First-principles data

We ran r²SCAN on orthorhombic RbNa2AgS2 in #58 and found that its maximum zone-centre vibrational frequency of the computational cell is 350.1 cm-1.
When trigonal Mo2Ru3Ni in #156 is calculated with HSE, the E_f is 0.2 eV atom⁻¹.
When Sn2GeSi2 in R-3m (+1.6% biaxial strain in the (0001) plane, other dimensions held) is calculated with HSE, the strain energy per atom is 6.170 meV per atom and the half-trace of the in-plane stress tensor (compression negative) is 2.293 GPa.
When Rb2ZnGeS4 in I-42m (on the lattice of Rb2ZnGeSe4) is calculated with PET-OMAD-S (machine-learned potential) (remark: without LO-TO splitting), the highest Γ-point phonon frequency is 365 cm-1.
We ran PET-OMat-S (machine-learned potential) on tetragonal ordered Cd0.25Hg0.75Te in #121 (+6.75% [001]/[110] shear strain) and found that its lowest Γ-point phonon frequency excluding acoustic modes (imaginary reported as negative) is 19.32 cm-1.
When rhombohedral InGa3Te2Se2 in #160 (biaxially strained by -1% in the (0001) plane) is calculated with rVV10 (remark: without LO-TO splitting), the highest Γ-point phonon frequency is 269 cm-1.
We ran MACE-MPA-0 (machine-learned potential) on MgS in F-43m (remark: without LO-TO splitting) and found that its highest Γ-point phonon frequency is 303 cm-1. Experimentally, MgS (Fm-3m) has a highest zone-centre phonon of 240 cm⁻¹ (infrared spectroscopy).
When tetragonal Mg2AgAlSe4 in #121 (+2.4% biaxial strain in (001), no Poisson relaxation) is calculated with HSE, the theoretical minimum direct energy gap is 2.735 eV, the strain energy per atom is 9.831 meV per atom and the half-trace of the in-plane stress tensor (compression negative) is 2.458 GPa.
When GaAl3N4 in P-43m (-0.75% biaxial strain in the (001) plane) is calculated with HSE, the theoretical minimum direct energy gap is 4.618 eV. Measurements on Al0.75Ga0.25N (alloy, wurtzite, P63mc) find a band gap of 5.25 eV (film, 300 K, deep-UV photoluminescence).
When Ti2HgCl4 in C2/m is calculated with PET-OMAD-S+D3(BJ) (machine-learned potential), the cell volume per atom is 22 Å³ per atom.
We ran GGA-PBEsol on tetragonal ZrTiPt in #129 and found that its C33 is 182.8 GPa, its C44 is 83.54 GPa, its Poisson's ratio (Hill) is 0.332, its longitudinal sound velocity vl (polycrystalline) is 4.786 km s⁻¹, its polycrystalline shear wave velocity is 2.403 km s⁻¹ and its Debye temperature (elastic) is 309.1 K.
When Nb2Mo2VCr3C4 in I4mm is calculated with GGA-PBEsol, the mean density of states in a window of roughly ±0.4 eV centred on EF is 0.631 states/eV per atom, the VRH shear modulus G is 165.1 GPa, the E_VRH is 414.9 GPa, the maximum zone-centre vibrational frequency of the computational cell is 709.3 cm-1, the mixing enthalpy with respect to P4mm NbMoCr2C2 and P4mm NbMoV2C2 is -14.48 meV per atom and the Poisson's ratio (Hill) is 0.256.
We ran optPBE-vdW on LaYLuF3Br6 in Cm and found that its mixing enthalpy with respect to C2/m YLu2F3Br6 and C2/m La2YF3Br6 is 1.081 meV per atom.
When rhombohedral MgCdZnSe3 in #160 is calculated with r²SCAN, the lowest Γ-point phonon frequency excluding acoustic modes (imaginary reported as negative) is 35.83 cm-1.
When rhombohedral GeBi2Te4 in #166 (+1.5% uniaxial strain parallel to [1-100]) is calculated with GFN1-xTB (tight binding) (remark: without LO-TO splitting), the highest Γ-point phonon frequency is 178 cm-1. When unstrained GeBi2Te4 (R-3m) is measured, the highest zone-centre phonon is 152 cm⁻¹ (single crystal, 300 K, Raman scattering).
We ran GGA-PBEsol on tetragonal ZrTiZn in #129 and found that its mean density of states in a window of roughly ±0.2 eV centred on EF is 1.033 states/eV per atom, its VRH shear modulus G is 39.61 GPa, its E_VRH is 106.3 GPa, its C11 is 144.7 GPa, its C12 is 81.55 GPa and its C13 is 105.0 GPa.
We ran TASK on Ga2CS in P-4m2 and found that its hole effective mass (harmonic mean over directions) is 0.360 m₀.
When AlPSiSe in P3m1 is calculated with PBEsol+D3(BJ), the E_f is -0.3 eV atom⁻¹.
We ran r²SCAN on tetragonal ordered Sn0.125Ge0.125Si0.75 in #111 (biaxially strained by +1.2% in the (001) plane) and found that its strain energy per atom is 3.055 meV per atom and its half-trace of the in-plane stress tensor (compression negative) is 1.846 GPa.
When spinel CdV2O4 is calculated with PBEsol+DMFT (remark: not the ground state), the theoretical band gap is 1.0 eV.
When rhombohedral GaAlNAs in #160 (+2.4% [0001]/[11-20] shear strain) is calculated with GGA-PBEsol, the mean NN distance is 2.082 Å, the shortest Ga–neighbor distance in the first coordination shell is 1.973 Å and the d_max from Ga to its first coordination shell is 1.973 Å.
We ran SCAN on NbNi2Al in P63/mmc and found that its mean density of states in a window of roughly ±0.2 eV centred on EF is 0.555 states/eV per atom.
We ran PET-OMAD-S (machine-learned potential) on tetragonal MgCdSi2Sb4 in #82 and found that its E_f is 0.0 eV atom⁻¹.
When tetragonal SrMgAg5 in #119 is calculated with DFT-LDA, the mean density of states in a window of roughly ±0.2 eV centred on EF is 0.388 states/eV per atom.
When tetragonal HgBe4S5 in #119 (-1% uniaxial strain parallel to [110]) is calculated with GGA-PBEsol, the lowest Γ-point phonon frequency excluding acoustic modes (imaginary reported as negative) is 32.64 cm-1, the direction-averaged optical dielectric constant is 6.255 and the mean long-wavelength refractive index is 2.501.
We ran r²SCAN on tetragonal NaMnSb in #129 (-1% uniaxial strain parallel to [100]) and found that its magnetic moment is 0.0 μ_B/atom.
We ran GGA-PBEsol on tetragonal Pd3Ag in #139 and found that its cell volume per atom is 15 Å³ per atom.
We ran HSE on BaSrCa2P2O in I4mm and found that its cell volume per atom is 25 Å³ per atom.
When tetragonal Ag2HgGeSe4 in #121 is calculated with TASK, the hole effective mass (harmonic mean over directions) is 0.163 m₀.
We ran HSE on monoclinic ordered Mg0.25Zn0.75O in #6 and found that its cell volume per atom is 12 Å³ per atom.
We ran r²SCAN on monoclinic In2Ga2BNP4 in #8 and found that its hole effective mass (harmonic mean over directions) is 0.221 m₀ and its mixing enthalpy with respect to Cm Ga4BNP4 and Cm In4BNP4 is 39.45 meV per atom.
We ran HSE on Ta2VCN2 in Cm (on the lattice of Ta2NbCN2) and found that its theoretical band gap is 0.0 eV.